crystal, symmetry, system, functional, remark, average volume per atom [Å^3/atom], measured
Ca2 P2 S6, "C2/m, #12", -, r2SCAN+rVV10, -, 24.2, -
GdV0.25Fe0.75O3, "Pnma, #62", chemically disordered alloy, r2SCAN+U, -, 11.5, -
BiSbTe3, P2/m, -, r2SCAN+rVV10, -, 34.0, -
NiZnP2O7, "C2/m, #12", chemically disordered alloy, r2SCAN+U, -, 10.8, -
Cr2O5, Cmcm, -, r2SCAN+U+rVV10, -, 13.8, -
YFeGe2, P21/m, -, r2SCAN, -, 18.3, -
Ta2V0.75Ni0.25O6, P42/mnm, random alloy, r2SCAN+U, -, 11.5, -
β-V4As3, -, -, r2SCAN, -, 15.5, volume = 15.09 Å³/atom (diffraction)
Cu0.75Ag0.25AlSe2, "I-42d, #122", chemically disordered alloy, r2SCAN, -, 22.3, -
La2 Mo2 O7, "Pnnm, #58", -, r2SCAN+U, -, 13.4, volume = 13.05 Å³/atom (diffraction)
(Bi0.625Cr0.375)2S3, "P1, #1", chemically disordered alloy, r2SCAN+rVV10, "The cell didn't keep the structure that is given, since its atoms moved up to 1.3 Å from their sites, so its values are those of a distorted form", 23.1, -
Ba2Sn0.889Zr0.111O4, "I4/mmm, #139", chemically disordered alloy, r2SCAN, -, 16.5, -
N2 Se1 U2, "P-3m1, #164", -, r2SCAN, -, 17.9, -
MoTaB, "I4/mcm, #140", chemically disordered alloy, r2SCAN, "The cell didn't keep the structure that is given, since the atoms of one kind of site moved 0.22 Å together, so its values are those of a distorted form", 12.8, -
η-TiNi3, "P6_3/mmc, #194", -, r2SCAN, -, 11.4, volume = 11.67 Å³/atom (diffraction)
ZnTe0.756Se0.244, F-43m, random alloy, r2SCAN+rVV10, -, 26.6, -